DFT (r2SCAN) predicts that a thin film exposing the (110) face of MnFe2PdNi2 (about 7 Å thick (on the ordered crystal's own axes), with Pt for the outermost Mn) has a theoretical band gap E_g of 0.0 eV. hybrid DFT (HSE06) gives InGa4PAs4 [Imm2, No. 44] a theoretical band gap E_g of 1.3 eV. B1WC gives CdSe [P42/mnm] a theoretical band gap E_g of 1.6 eV. Experimentally, CdSe (phase not stated) has a band gap of 1.8 eV (300 K, direct; wurtzite or zinc blende not distinguished). HSE12 predicts that the (010) Cs2CaCd2S4 surface [C2/m, No. 12] (4.2 Å film) has a theoretical band gap E_g of 3.1 eV. rVV10 gives Ir4Pt2Al3Co3 [I4/mmm, No. 139] a theoretical band gap E_g of 0.0 eV. hybrid DFT (HSE06) predicts that SrRuAlO6 [P312] (remark: doubtful) has a theoretical band gap E_g of 1.1 eV. DFT (r2SCAN) gives La4SbSeS2 [Pmmm, No. 47] a theoretical band gap E_g of 0.0 eV. HSE12 gives the (010) surface of Ba2Y2O5 [C2/m] (6.4 Å film) a theoretical band gap E_g of 3.5 eV. HSEsol gives the (010) In2ZrTe3 surface [C2/m, No. 12] (12.8 Å film) a theoretical band gap E_g of 0.4 eV. HISS+SOC gives the (001) ScAgTe2 surface [P-421m, No. 113] (9.1 Å film) a theoretical band gap E_g of 2.1 eV. DFT (r2SCAN) predicts that the (010) Ba2GeO2S2 surface [P21/m, No. 11] (6.1 Å film) has a theoretical band gap E_g of 3.8 eV. hybrid DFT (HSE06) predicts that the (001) In2BiTe surface [Cmcm, No. 63] (12.3 Å film) has a theoretical band gap E_g of 0.3 eV. DFT (PBEsol) gives the (100) Zr3FeCu surface [C2/m, No. 12] (3.9 Å film) a theoretical band gap E_g of 0.0 eV. hybrid DFT (HSE06) predicts that the (100) Zr4NiCu surface [I422, No. 97] (13.1 Å film) has a theoretical band gap E_g of 0.0 eV. DFT (PBEsol) predicts that Ba2In2O5 [C2/m, No. 12] has a theoretical band gap E_g of 1.7 eV. Experimentally, Ba2In2O5 (Ima2) has an optical gap of 2.94 eV (at an unstated temperature, by diffuse reflectance spectroscopy, on a polycrystal). hybrid DFT (HSE06) predicts that a (100) film of La2NBi (about 7 Å thick, with In for the outermost La) has a theoretical band gap E_g of 0.0 eV.